First-principles data

Within HSE06, LaIrGa5 (P4/mmm, No. 123) is found to have an elastic stiffness coefficient c33 of 174.6 GPa, an elastic stiffness coefficient c44 of 55.56 GPa, a VRH Poisson's ratio of 0.238, a vL (polycrystal) of 4.539 km s⁻¹, a polycrystalline transverse sound velocity of 2.661 km s⁻¹ and a Debye temperature (elastic) of 326.3 K. Within HSE06, Y2BiO2 (I4/mmm, No. 139) ([100] axis strained uniaxially by +1.5%) is found to have an electronic density of states near the Fermi level (within about 0.2 eV) of 0.101 states/eV per atom and a uniaxial tensile stress (negative in compression) of 1.381 GPa. Cd4HgTe5 (Imm2, No. 44) was studied in r2SCAN, where its E_form equals -0.49 eV atom⁻¹. NbRuMo2 (Imm2) was studied in PBEsol, where its electrical resistivity at 300 K equals 31.9 μΩ cm. Within PBEsol, InBi2Te (P-1) is found to have a mass per unit volume of 8.500 g/cm3, a nearest-neighbor distance averaged over all atoms of 2.990 Å, a length of lattice vector a of 4.419 Å, a b-axis lattice constant of 7.185 Å, a c of 9.214 Å and a mean separation ⟨d⟩ between bismuth and its 6 closest neighbors of 3.257 Å. Within TM, Fe8Co2InSn (I4/mmm, No. 139) (remark: doubtful: it includes the strain energy of another functional's geometry) is found to have an E_form of 0.07 eV atom⁻¹. Cs2AcLaS3O (Pm) was studied in BLYP, where its E_form equals -2.13 eV atom⁻¹. Sr3Sc2O5S (P4/mmm, No. 123) ((001) plane strained biaxially by +1.5%) was studied in r2SCAN, where its energy difference ΔE with respect to the unstrained lattice equals 5.363 meV atom⁻¹ and its direction-averaged in-plane stress σip (positive for tension) equals 3.471 GPa. Within MACE-MPA-0 (machine-learned potential), Sr2NiAl2Ga (P-6m2, No. 187) is found to have an arithmetic mean of the Voigt and Reuss shear moduli of 23.76 GPa, a Young's modulus E in the Hill approximation of 60.46 GPa, an elastic stiffness coefficient c11 of 85.15 GPa, an elastic stiffness coefficient c12 of 40.28 GPa, an elastic stiffness coefficient c13 of 25.17 GPa and an elastic stiffness coefficient c33 of 58.89 GPa. Within PBEsol, SnSbAsO6 (P312, No. 149) is found to have a conduction-band effective mass of 0.32 m_0. Within HISS, AgNb3O8 (C2/c, No. 15) is found to have a conduction-band effective mass of 1.45 m_0. Li5AlO4 (P2/m, No. 10) was studied in r2SCAN (remark: doubtful), where its hole conductivity effective mass (directional harmonic mean) equals 1.954 m_0. Within PBEsol, ZnCdO4 (P21/c, No. 14) is found to have a mean electronic dielectric constant ε∞ of 4.445 and a polarization-averaged long-wavelength refractive index of 2.108. Rh3Ag2Sb (P-3m1) (+2.4% biaxial strain in the (0001) plane, other dimensions held) was studied in PET-OMAD-S (machine-learned potential), where its energy difference ΔE with respect to the unstrained lattice equals 21.20 meV atom⁻¹ and its direction-averaged in-plane stress σip (positive for tension) equals 8.601 GPa. Within HSE06, Sr2NiCuSb2 (P-6m2, No. 187) is found to have a lowest zone-centre optic mode frequency (negative when imaginary) of 61.40 1/cm. Within PET-OMat-S+D3(BJ) (machine-learned potential), InGa3N4 (P-4m2, No. 115) (+2.25% uniaxial deformation along [100], cell otherwise fixed) is found to have an energy difference ΔE with respect to the unstrained lattice of 5.813 meV atom⁻¹ and a uniaxial tensile stress (negative in compression) of 6.467 GPa. Ba2Cd2Au4LiZn (C222, No. 21) was studied in r2SCAN (remark: without LO-TO splitting), where its highest optical phonon frequency at Γ equals 252 1/cm. Within PET-MAD-S 1.6 (machine-learned potential), MgCd2Zn3S6 (P3m1, No. 156) is found to have an arithmetic mean of the Voigt and Reuss shear moduli of 22.59 GPa, a Young's modulus E in the Hill approximation of 60.74 GPa, an elastic stiffness coefficient c11 of 94.17 GPa, an elastic stiffness coefficient c12 of 50.07 GPa, an elastic stiffness coefficient c13 of 44.90 GPa and an elastic stiffness coefficient c33 of 120.3 GPa. Within HSE06, CaMgSe2 (P4/mmm, No. 123) is found to have a calculated minimum direct energy gap of 2.281 eV. Within PBEsol, Hf2GeN (P63/mmc, No. 194) ((0001) plane strained biaxially by +1.2%) is found to have a lowest zone-centre optic mode frequency (negative when imaginary) of 64.77 1/cm. Ge3Si6C (Cm, No. 8) ([001] axis strained uniaxially by +3%) was studied in GFN1-xTB (tight binding), where its volume equals 20.8 Å3/atom. CdCN2 (R-3m, No. 166) ((11-20) plane strained biaxially by -0.8%) was studied in r2SCAN, where its energy difference ΔE with respect to the unstrained lattice equals 1.136 meV atom⁻¹ and its direction-averaged in-plane stress σip (positive for tension) equals -1.529 GPa. Fe3Pt6MnNi2 (C2/m, No. 12) was studied in HSE06 (remark: not the ground state), where its volume equals 14.1 Å3/atom. Within HSE06, AlBN2 (R3m, No. 160) (+3% (0001) biaxial strain, out-of-plane dimension fixed) is found to have a calculated minimum direct energy gap of 5.319 eV. PdIn2 (Fm-3m, No. 225) was studied in SevenNet-l3i5 (machine-learned potential), where its vL (polycrystal) equals 3.407 km s⁻¹, its polycrystalline transverse sound velocity equals 1.356 km s⁻¹ and its Debye temperature (elastic) equals 161.4 K. Measurements on HfO2 (P21/c) find a formation enthalpy of -1145 kJ/mol, or -3.955 eV/atom (298 K, Barin thermochemical tables). Within MACE-MPA-0 (machine-learned potential), o-HfO2 (Pca21, No. 29) is found to have an E_form of -3.71 eV atom⁻¹. Cu4TiTe4 (I-42m, No. 121) (at 8 GPa) was studied in PBEsol (remark: without LO-TO splitting), where its highest optical phonon frequency at Γ equals 313 1/cm. Within LDA, Co3Si (Pm-3m, No. 221) is found to have an E_form of -0.38 eV atom⁻¹. Within PET-OMAD-S (machine-learned potential), MgMoSe4 (P2/c) is found to have an arithmetic mean of the Voigt and Reuss shear moduli of 18.95 GPa, a Young's modulus E in the Hill approximation of 50.90 GPa, a VRH Poisson's ratio of 0.343, a vL (polycrystal) of 3.866 km s⁻¹, a polycrystalline transverse sound velocity of 1.889 km s⁻¹ and a Debye temperature (elastic) of 223.0 K. CaPdH2 (R-3m, No. 166) was studied in BEEF-vdW, where its lowest zone-centre optic mode frequency (negative when imaginary) equals 114.3 1/cm. Na2AgAuTe2 (P-6m2, No. 187) was studied in PBEsol (remark: without LO-TO splitting), where its highest optical phonon frequency at Γ equals 168 1/cm. Sn3S3Se2Te (P3m1, No. 156) was studied in TASK, where its electronic density of states near the Fermi level (within about 0.2 eV) equals 0.323 states/eV per atom.